DFT results

crystal & space group & case & method & volume [Å^3/atom] & experiment \\
\hline
FrUO3F & Imma & - & r²SCAN+D4 & 23 & - \\
ordered NaSn₀.₇₅Ge₀.₂₅P & R3m, no. 160 & - & r²SCAN+rVV10 & 25 & - \\
La3Se4 & I-43d & - & r²SCAN & 27 & volume = 26.56 Å³/atom (diffraction) \\
Ga₅Bi₃O₁₂ & P2, no. 3 & - & r²SCAN & 13 & - \\
Ti₅Ca₂O₉ & Pmm2, no. 25 & - & r²SCAN+U & 12 & - \\
MgSrB₂O₅ & Pbca, no. 61 & - & r²SCAN & 11 & - \\
AlIn₂Sb₃ & P4₂/mnm, no. 136 & - & r²SCAN+rVV10 & 34 & - \\
Si₉O₄N₆ & Cm, no. 8 & - & r²SCAN & 13 & - \\
BeGe₂₀Si₁₀N₄₀ & Pm, no. 6 & - & r²SCAN & 11 & - \\
Bi₃LaO₆ & Ia3̄, no. 206 & - & GGA-PBEsol & 17 & - \\
HfZrO4 & Pban & - & HSE & 11 & - \\
V₁₁S₁₆ & P1̄, no. 2 & - & r²SCAN & 17 & - \\
ScMoGe & P-62m & no spin & r²SCAN & 17 & - \\
Al₆Ru & Cmcm, no. 63 & - & r²SCAN & 16 & - \\
SrCuMgGaS4 & P31 & - & r²SCAN & 22 & - \\
IrNi₃₅Te₂₄ & Pm, no. 6 & - & r²SCAN & 17 & - \\
Al₂SiO₅ & C2/c, no. 15 & - & HSE & 8 & Al2SiO5 (P-1): volume = 9.17 Å³/atom (298 K, diffraction) \\
Ir₂Hf₇N₆ & R3̄m, no. 166 & - & r²SCAN & 13 & - \\
W₃TeSe₅ & Cm, no. 8 & - & r²SCAN+rVV10 & 22 & - \\
KScO2 & R-3m & - & r²SCAN & 14 & - \\
Th3InN & Pm-3m & - & r²SCAN & 25 & - \\
titanium disulfide & C2/m, no. 12 & - & r²SCAN+rVV10 & 21 & TiS2 (P-3m1): volume = 19.14 Å³/atom (diffraction) \\
Bi8In3RuTa4O27F & P1 & - & HSE & 14 & - \\
BaNb2O3(PO4)2 & R-3m & - & r²SCAN & 15 & - \\
Pd₁₅EuSe₃₂ & P1, no. 1 & - & r²SCAN+rVV10 & 22 & - \\
Mo₁₆V₁₆O₈₇Te & Cm, no. 8 & - & r²SCAN+rVV10 & 14 & - \\
Sr3Fe2O7 & I4/mmm & - & r²SCAN+U & 12 & Sr3Fe2O7 (P4/mmm): volume = 12.60 Å³/atom (diffraction) \\
Ta₂La₂C₃ & C2/m, no. 12 & - & r²SCAN & 16 & - \\
Ir₂SrAs₂ & P3₂21, no. 154 & - & r²SCANh & 20 & - \\
ZnNi₂Si₃ & P4̄m2, no. 115 & spin polarisation off & r²SCAN & 13 & - \\
CuNa₇Si₈O₈N₈ & P1, no. 1 & - & r²SCAN+rVV10 & 11 & - \\
Al₂Rh₃ & I4/mmm, no. 139 & - & r²SCAN & 13 & - \\